TaMoCo6 [P4/mmm] | r2SCAN meta-GGA | mean density of states in a window of roughly ±0.2 eV centred on EF 0.828 states/eV per atom
SnSi₇ [P4̄3m] | DFT (PBEsol) | incompressibility 84 GPa
Zr₃NbO₈ [Pmm2] | DFT (PBEsol) (remark: doubtful) | mean density of states in a window of roughly ±0.4 eV centred on EF 0.305 states/eV per atom
Fe₂GaO₄ [Imma] | DFT (PBEsol) | calculated bandgap energy 0.00 eV
GaAl3N4 [Cm], Cm order with 42% unlike pairs | SevenNet-0 (machine-learned potential) | average volume per atom 10.9 A^3/atom
L12 Ni₃Ge [Pm3̄m], under an applied pressure of 6 GPa | AM05 | ⟨vF⟩ 1.645 10⁵ m/s
Fe₅B₂P [I4/mcm], (001) in-plane biaxial strain of +4.5%, no out-of-plane cell relaxation | DFT (PBEsol) | mean NN distance 2.132 Å | minimum distance from Fe to its nearest neighbors 2.172 Å | d_max from Fe to its first coordination shell 2.743 Å
β-tin(IV) nitride, -1% equibiaxial strain in (0001) | HSEsol | calculated bandgap energy 1.40 eV [experimental value: unstrained Sn3N4 (Fd-3m): band gap 1.6 eV (powder, soft X-ray absorption and emission spectroscopy)]
SrBaRu₂O₆ [Fm3̄m], under an applied pressure of 2 GPa | r2SCAN meta-GGA | mean density of states in a window of roughly ±0.2 eV centred on EF 0.265 states/eV per atom | spin polarization near EF -56.58 % | maximum site-projected spin moment 1.628 Bohr magnetons
K2NiF4-type dibarium stannate | DFT (PBEsol) | low-frequency dielectric constant 19.9
BaNi₂PAs [I4mm], +1% equibiaxial strain in (001) | DFT (PBEsol) | lattice parameter a 4.001 Å | unit-cell parameter c 11.73 Å | density 6.378 g/cc | mean NN distance 2.479 Å | minimum distance from Ni to its nearest neighbors 2.230 Å | d_max from Ni to its first coordination shell 2.337 Å
NbAs (niobium monoarsenide) [I4₁md] | DFT-LDA | average volume per atom 17.1 A^3/atom [experimental value: volume 17.39 Å³/atom (diffraction)]
TiSi2C2Sn [P3m1] | PET-OMat-S (machine-learned potential) (remark: doubtful: it includes the strain energy of another functional's geometry) | E_f 0.10 eV/atom
W₃GeSi₅ [Fmm2] | r2SCAN meta-GGA (remark: doubtful: the average over energy may be far from the value at the Fermi level itself, and can even change the other way) | mean density of states in a window of roughly ±0.2 eV centred on EF 0.073 states/eV per atom
Pt₂NCl [P4̄m2], +1.6% equibiaxial strain in (001) | DFT (PBEsol) | lowest optical phonon frequency at Γ (imaginary shown as negative) 102.4 cm⁻¹
IrWO5 [Amm2], -2% uniaxial strain along [010] | PET-MAD-S 1.6 (machine-learned potential) | average volume per atom 12.8 A^3/atom